Simulation summary

We ran DFT-PBE on rock-salt TlBr (Fm-3m) and found that its calculated smallest direct gap is 2.306 eV. Measurements on TlBr (CsCl structure, Pm-3m) find a smallest direct gap of 3.02 eV (4.2 K, X6+ to X6-).
We ran DFT-r2SCAN on Al<sub>3</sub>P<sub>2</sub>As (P3m1, No. 156) and found that its mean electron effective mass is 0.32 electron masses.
When ZrMoN<sub>2</sub> (P-6m2, No. 187) is calculated with WC, the density of states within about 0.2 eV of the Fermi level is 0.527 states/eV per atom and the mean Fermi velocity is 2.638 10⁵ m/s.
We ran DFT-r2SCAN on Li (Im-3m) and found that its volume is 21 Å³ per atom. When it is measured, the volume is 21.61 Å³/atom (293 K, diffraction).